First-principles data

Compound  Symmetry  Case  Theory  Average volume per atom [A^3/atom]  experiment
CuAuBa2As2  P-6m2, No. 187  at 6 gigapascals  PBEsol+D3  23.0  -
CuPt2Co3  C2/m, No. 12  -  r2SCAN  12.7  -
Zr3Se  Cmcm  -  r2SCAN  20.8  -
GaSb  I-4m2, No. 119  -  r2SCAN  23.4  -
NiTa5  Cmmm, No. 65  -  PBEsol  16.5  -
SnNaK2OF5  I4mm, No. 107  -  SevenNet-l3i5 (machine-learned potential)  16.4  -
A15 SnV3  Pm-3n, No. 223  -  HSE12s  14.7  volume 15.35 Å³/atom (diffraction)
SnZn3S2Se2  Cmm2  -  PBEsol  22.6  -
Nb3TaB4  Pm-3m, No. 221  [110] axis strained uniaxially by -0.8%  SG4  11.9  -
CrTi2N3  I4/mmm, No. 139  under biaxial strain of -0.75% in the (001) plane  LDA  8.7  -
Pt8Co2Mn  C2/m, No. 12  under biaxial strain of -3% in the (100) plane  PBEsol  13.8  -
TaTi5Sb2  P-4m2, No. 115  -  MACE-MPA-0 (machine-learned potential)  17.6  -
Rh5CrV2  Imm2, No. 44  -  PET-OMat-S (machine-learned potential)  13.6  -
Mn4SnSe2Te3  I-4m2, No. 119  -  r2SCAN  31.6  -
RbBrCl2  R-3m, No. 166  under biaxial strain of -2% in the (0001) plane  HSE06  31.2  -
AuW3  Pm-3n, No. 223  [111] axis strained uniaxially by +0.8%  HISS  15.8  -
Pb2IrCa  Cmcm, No. 63  under biaxial strain of +2% in the (001) plane  PBEsol  24.1  -
FeMnGe  Pmmn, No. 59  under biaxial strain of +2.4% in the (001) plane  LDA  12.4  -
CuPt4Co3  P4/mmm, No. 123  -  EAM (force field)  12.9  -
α-Bi  -  [11-20] axis strained uniaxially by -1.5%  PET-OMat-S (machine-learned potential)  36.4  unstrained Bi (R-3m): volume 35.38 Å³/atom (diffraction)
Mo3CrC2N2  P-6m2, No. 187  -  vdW-DF3-opt2  9.7  -
CoZnKH6  P312, No. 149  at 5 gigapascals  PET-OMat-S (machine-learned potential)  9.8  -
TaSi5CGe5  P3m1, No. 156  -  PET-OMAD-S (machine-learned potential)  19.4  -
Al3PtFe2  P4/mmm, No. 123  [100] axis strained uniaxially by -2%  PET-OMat-S (machine-learned potential)  12.6  -
Al2B5N4As3  R3m, No. 160  -  rev-vdW-DF2  10.8  -
In3AsS3  Cm, No. 8  under biaxial strain of -1.5% in the (010) plane  r2SCAN  27.4  -
Pd2C  I4/mcm, No. 140  -  PBEsol  11.7  -
Al4Co2CuRu  I4/mmm, No. 139  -  r2SCAN  12.2  -
Al4Cu2Ir  Cmmm, No. 65  -  HSE06  14.4  -
AlNbTiC  P63mc, No. 186  -  SevenNet-0 (machine-learned potential)  14.4  -
Ca2Cs4Cl4IBr3  Amm2, No. 38  -  r2SCAN  38.8  -
Al3Ga5PSb7  Pmm2, No. 25  -  PET-OMAD-S (machine-learned potential)  27.5  -